{"compound": "Ga4PAs3", "space_group": "P3m1", "system": "at 6 GPa", "method": "PW91", "harmonic mean of the directional hole effective masses [mₑ]": 0.150}
{"compound": "C1 Ge1 Te4", "space_group": "Cc, monoclinic", "method": "PBE", "me* [mₑ]": 0.51}
{"compound": "Al1 Ti1", "space_group": "P-6m2, hexagonal", "method": "PBE", "a-axis length [Å]": 2.883, "unit cell dimension c [Å]": 4.645, "density ρ [g cm⁻³]": 3.719, "mean nearest-neighbour distance [Å]": 2.857, "minimum first-shell distance around Ti [Å]": 2.857, "longest Ti–neighbour distance in the first coordination sphere [Å]": 2.883, "measured": "Al1 Ti1 (P4/mmm): density 3.9 g/cm³"}
{"compound": "Al2 Ga3 In1 P6", "space_group": "Cm, monoclinic", "system": "+2.4% equibiaxial strain in (100)", "method": "PBE", "longest Al–neighbour distance in the first coordination sphere [Å]": 2.451, "(100) out-of-plane strain [%]": -1.080}
{"compound": "CdZnGa4O8", "space_group": "F-43m", "method": "r2SCAN", "calculated lowest direct bandgap [eV]": 2.655}
{"compound": "Ba2 Ca1 O9 Ti3", "space_group": "P4/mmm, tetragonal", "system": "+0.5% equibiaxial strain in (001)", "method": "PBE", "V/N [Å³ per atom]": 12.7}
{"compound": "TiV", "space_group": "Cmmm", "system": "on the lattice of TiNb", "method": "PBEsol", "calculated band-gap energy [eV]": 0.00}
{"compound": "S4 Sn1 V1", "system": "atomically thin sheet, both in-plane lattice constants changed by -0.75%", "method": "PBE", "mean density of states in a window of roughly ±0.2 eV centred on EF [states/eV per atom]": 0.421, "electron spin polarization in an energy window around EF [%]": 61.31, "highest spin magnetic moment among all atomic sites [μB]": 0.747, "strain-induced change in total energy [meV atom⁻¹]": 1.170, "mean in-plane stress (σxx + σyy)/2 (negative in compression) [N/m]": -0.650}
{"compound": "N1 Ta1", "space_group": "P63/mmc, hexagonal", "method": "PBEsol", "V/N [Å³ per atom]": 10.5, "measured": "volume 9.89 Å³/atom (diffraction)"}
{"compound": "HfSeTe", "space_group": "C2/m", "system": "-1.5% uniaxial strain along [010]", "method": "PBE+D3(BJ)", "calculated band-gap energy [eV]": 0.00}
{"compound": "TiTaSi2", "space_group": "P-6m2", "method": "LDA", "mean density of states in a window of roughly ±0.2 eV centred on EF [states/eV per atom]": 0.409, "mean Fermi speed [10⁵ m/s]": 6.646}
{"compound": "Cu2 In1 O4 Sc1", "space_group": "P2/m, monoclinic", "system": "-0.5% equibiaxial strain in (001)", "method": "revPBE", "calculated band-gap energy [eV]": 1.17}
{"compound": "Cl3 P1", "space_group": "P63, hexagonal", "method": "r2SCAN+D3(BJ)", "remark": "doubtful", "me* [mₑ]": 1.19}
{"compound": "Au2 Ge2 Te5", "space_group": "P-3m1, trigonal", "system": "[1-100] axis strained uniaxially by -2.4%", "method": "rev-vdW-DF2", "V/N [Å³ per atom]": 25.5}
{"compound": "Mg1 O2 Pb1", "system": "atomically thin sheet", "method": "GLLB-SC", "calculated lowest direct bandgap [eV]": 4.286}
{"compound": "ordered KCl0.8I0.2", "space_group": "P4/mmm, tetragonal", "method": "PET-OMAD-S (machine-learned potential)", "V/N [Å³ per atom]": 32.4}
{"compound": "Al1 Li6 Pb5", "space_group": "P3m1, trigonal", "method": "PBE", "density ρ [g cm⁻³]": 6.805, "mean nearest-neighbour distance [Å]": 3.010, "a-axis length [Å]": 4.923, "unit cell dimension c [Å]": 12.84, "mean radius of the first coordination shell around the lead site [Å]": 3.237}
{"compound": "N6 Ta5 W1", "space_group": "P-31m, trigonal", "method": "LDA", "remark": "doubtful: it includes the strain energy of another functional's geometry", "heat of formation [eV atom⁻¹]": -1.50}
{"compound": "ScF3", "space_group": "Pm-3m", "method": "BLYP", "bulk modulus [GPa]": 93, "measured": "bulk modulus 61 GPa (290 K, neutron powder diffraction)"}
{"compound": "Al3PAs2", "space_group": "Cm", "method": "PBE0@PBE", "calculated band-gap energy [eV]": 2.71}
{"compound": "Al2 As5 B1 Ga1 In1", "space_group": "R3m, rhombohedral", "system": "in the unit cell of InBGaAl2P5", "method": "PBEsol", "remark": "without LO-TO splitting", "highest optical phonon frequency at Γ [cm⁻¹]": 675}
{"compound": "WMoSe2Te2", "space_group": "P-6m2", "method": "LDA", "me* [mₑ]": 0.65}
{"compound": "ordered Ta0.25Nb0.75O2", "space_group": "Pmmm, orthorhombic", "system": "(010) plane strained biaxially by +2%, remaining dimensions unchanged", "method": "WC", "mean density of states in a window of roughly ±0.4 eV centred on EF [states/eV per atom]": 0.507}
{"compound": "Co2 Ni1 Ru2 Si10", "space_group": "R3m, rhombohedral", "system": "+2% equibiaxial strain in (0001)", "method": "PBEsol", "mean density of states in a window of roughly ±0.4 eV centred on EF [states/eV per atom]": 0.384, "strain-induced change in total energy [meV atom⁻¹]": 9.607, "average in-plane stress (tensile positive) [GPa]": 5.161}